At the r2SCAN with HSE06 band edges level, a H interstitial defect (H$_\text{i}$) in Cu$_{3}$POSe$_{3}$ (Cm) (in the growth that favours it most) shows a formation energy ΔE$_{f}$ with the Fermi level at the center of the bandgap of 1.56 eV. At the DFT (r2SCAN) level, CrN (Immm) shows a volume of 8.9 Å3/atom. Experiment gives CrN (Fm-3m) a volume of 8.92 Å³/atom (diffraction). At the RPA+ on HSE06's orbitals level, interstitial vanadium diffusion in diamond-cubic C (net charge 0, unpaired electrons: 1) shows a migration energy for three-dimensional diffusion of 2.02 eV. At the DFT (r2SCAN) level, Sr$_{3}$CaIrO$_{6}$ (R$\bar{3}$c) shows a first-neighbor distance r(Ir–O) of 2.04 Å, a first-neighbor distance r(Ca–O) of 2.34 Å and a first-neighbor distance r(Sr–O) of 2.54 Å. According to DFT (r2SCAN), LaAl3O6 (C2/c) has an E$_{f}$ of -3.36 eV atom⁻¹. According to r2SCAN+rVV10, the (011) facet of Ag$_{2}$CrTe$_{4}$ (Imma) (top layer a half layer of Ag, then Ag and 2 Te) has a half the trace of the surface stress tensor (tensile positive) of 0.4 N/m. According to hybrid DFT (HSE06), a C–S defect pair (CO–SO) in α-quartz SiO$_{2}$ (P3$_{2}$21) (remark: C_O–S_O(-1) has rearranged away from the named sites) has a complex binding energy ((C$_\text{O}$–S$_\text{O}$)′ from C$_\text{O}$′ + S$_\text{O}^{×}$, positive if bound) of 0.93 eV. At the hybrid DFT (HSE06) level, the (0001) facet of CoMnO$_{3}$ (R$\bar{3}$) (top layer Co, then 3 O, from the bulk band edges) shows a CBM depth below vacuum of 3.35 eV.